Simulation summary

R8 Si [R-3] / MACE-MPA-0 (machine-learned potential) (remark: doubtful: this method may have relaxed the cell to another structure than the given one) / G_H 49.93 GPa / Young's modulus (Voigt–Reuss–Hill average) 119.9 GPa / energy relative to the diamond cubic phase 139.6 meV/atom / isotropic Poisson ratio (VRH) 0.201 / empirically predicted hardness H_V 7.540 GPa / longitudinal sound velocity v_l (polycrystalline) 7.256 km/s; vs experiment: Si (Fd-3m): shear modulus = 63.7 GPa (300 K, sqrt(C44(C11-C12)/2) from single-crystal constants), Young's modulus = 179 GPa (single crystal, 298 K, whisker), Poisson's ratio = 0.22 (polycrystal, polysilicon), Vickers hardness = 11.7 GPa (175 g load), longitudinal speed of sound = 8.929 km/s (298 K, quasi-isotropic)
La4 O2 S2 Se3 [Amm2] / DFT (PBE) / calculated minimum direct band gap 0.973 eV
Pd1 Pt1 S1 Te1 [Pmm2] / DFT (r2SCAN) (remark: doubtful: it includes the strain energy of another functional's geometry) / E_form -0.35 eV/atom
cubic BaZrO3 [Pm-3m], +2.25% uniaxial strain along [001], other dimensions held / HSE06@PBE / calculated bandgap energy 4.90 eV; vs experiment: unstrained BaZrO3 (Pm-3m): band gap = 5.02 eV (powder, diffuse reflectance)
Cs2AgSbI6 [P4/mmm], -1.5% uniaxial strain along [110] / DFT (PBE) / E_strain 0.604 meV/atom / σ (uniaxial, tension positive) -0.283 GPa
La1 O3 Y1 [C2/m] / SevenNet-0 (machine-learned potential) / average volume per atom 15.3 Å³/atom
ordered Ba0.5Sr0.5TiO3 [I4mm], +2% [100] uniaxial strain, lateral dimensions fixed / DFT (PBEsol) / E_strain 4.636 meV/atom / σ (uniaxial, tension positive) 6.288 GPa
Al5 Ga1 Sb6 [P31m] / HSE06@PBE / calculated minimum direct band gap 1.385 eV
LaCrO2S [P4/mmm], on the lattice of LaTiO2S / DFT (PBEsol) / density of states within about 0.2 eV of the Fermi energy 0.499 states/eV per atom / degree of spin polarisation around E_F 90.38 % / maximum site-projected spin moment 2.670 μB
ordered Si0.5Sn0.5 [Cm], [010] axis strained uniaxially by +0.75% / GFN1-xTB (tight binding) / average volume per atom 26.8 Å³/atom
Sn6GeSi3 [Cm] / GFN1-xTB (tight binding) / average volume per atom 28.5 Å³/atom
C3 Si7 [R3m], (0001) biaxial strain, ε = -0.75% / MEAM (force field) / E_strain 1.427 meV/atom / direction-averaged in-plane stress σ_ip (positive for tension) -2.135 GPa
H1 I1 Li6 S2 [C2], (001) biaxial strain, ε = +3% / DFT (PBEsol) / average volume per atom 18.6 Å³/atom
rock-salt TiN [Fm-3m] / rev-vdW-DF2 / average volume per atom 9.5 Å³/atom; vs experiment: volume = 9.51 Å³/atom (diffraction)
KLaPdO3 [C2/m] / SevenNet-l3i5 (machine-learned potential) / average volume per atom 16.6 Å³/atom; vs experiment: volume = 15.97 Å³/atom (294 K, diffraction)
anatase-type SnO2 [I41/amd] / HSE06@PBE / calculated minimum direct band gap 3.697 eV; vs experiment: SnO2 (P42/mnm): band gap = 3.6 eV (300 K, optical)
ordered W0.5Mo0.5N [Pmm2], (010) biaxial strain, ε = +1% / revTPSS / calculated bandgap energy 0.00 eV
Cr2 Ge2 Sc1 [P2/c] / DFT (PBE) / average volume per atom 15.8 Å³/atom
ordered CdS0.5Se0.25Te0.25 [Pmm2] / rev-vdW-DF2 / average volume per atom 24.8 Å³/atom
ordered Sn0.1Ge0.9 [Imm2] / DFT (r2SCAN) / lattice parameter a 4.077 Å / lattice parameter b 20.39 Å / c-axis lattice parameter 5.764 Å / density 5.353 g/cm3 / avg. NN distance r_NN 2.473 Å / shortest Sn–neighbor distance in the first coordination shell 2.592 Å
Co1 Fe1 Mn2 [P4mm], (110) biaxial strain, ε = +0.75% / DFT (PBE) / ε_⊥ (normal to the (110) plane) -0.489 %
Ca3SeTe2 [P-6m2] / GW (G0W0@PBE) / calculated bandgap energy 2.80 eV
Ge1 Ta1 [F-43m] / DFT (PBE) (remark: doubtful: the cell is unstable against strain in DFT) / stiffness matrix element C11 96.39 GPa / stiffness matrix element C12 84.47 GPa / stiffness matrix element C44 -12.32 GPa
ordered Zr0.5Ti0.5Se2 [P4/mmm] / DFT (PBEsol) / net spin moment 0.09 μB/atom
Co1 Cu1 Fe1 Pd1 [Pmmm] / SevenNet-l3i5 (machine-learned potential) (remark: doubtful: it relaxed to a cell whose proportions differ from the given one's by over 8%; without LO-TO splitting) / top zone-centre optical mode 241 cm-1
KScTi2O6 [Amm2] / DFT (PBEsol) / average volume per atom 11.7 Å³/atom
In2GaAlSe6 [R3] / PBE+D3(BJ) (remark: doubtful) / density of states within about 0.2 eV of the Fermi energy 0.021 states/eV per atom
Co2Ni3Si10 [R-3m], +1.6% biaxial strain in the (0001) plane, other dimensions held / DFT (PBEsol) / calculated bandgap energy 0.00 eV
Al3 Co2 Ni2 [R-3m] / PW91 / density of states within about 0.2 eV of the Fermi energy 1.068 states/eV per atom / degree of spin polarisation around E_F -46.22 % / maximum site-projected spin moment 1.236 μB
Ba3SrZr2Hf2O12 [I4mm] / SevenNet-0 (machine-learned potential) / average volume per atom 15.0 Å³/atom
In2GaAlO6 [R3], +1.6% biaxial strain in the (0001) plane / DFT (PBE) / average volume per atom 11.2 Å³/atom
O6 Si2 Sn1 [C2], (100) plane strained biaxially by +2.4%, remaining dimensions unchanged / HSE06@PBE / calculated bandgap energy 5.20 eV